Q: What does PET-MAD-S 1.6 (machine-learned potential) give for Sn5C3 [P-43m] (remark: without LO-TO splitting)?
A: The maximum zone-center phonon frequency (no LO-TO splitting) is 502 cm⁻¹.

In experiments on unstrained BN (hexagonal, AA' stacking, P63/mmc), the highest zone-centre phonon is 1367 cm⁻¹ (infrared spectroscopy).
Task: estimate the GGA-PBE result for w-BN [P63mc] (-2.25% biaxial strain in the (0001) plane, other dimensions held) (remark: without LO-TO splitting).
Answer: maximum zone-center phonon frequency (no LO-TO splitting) 1144 cm⁻¹

Task: estimate the GGA-PBE result for RbZn4As3 [P4/mmm] (-1.5% biaxial strain in the (001) plane) (remark: without LO-TO splitting).
Answer: maximum zone-center phonon frequency (no LO-TO splitting) 223 cm⁻¹

Task: estimate the GGA-PBEsol result for TiGeSi4N8 [Pm] (remark: without LO-TO splitting).
Answer: maximum zone-center phonon frequency (no LO-TO splitting) 1006 cm⁻¹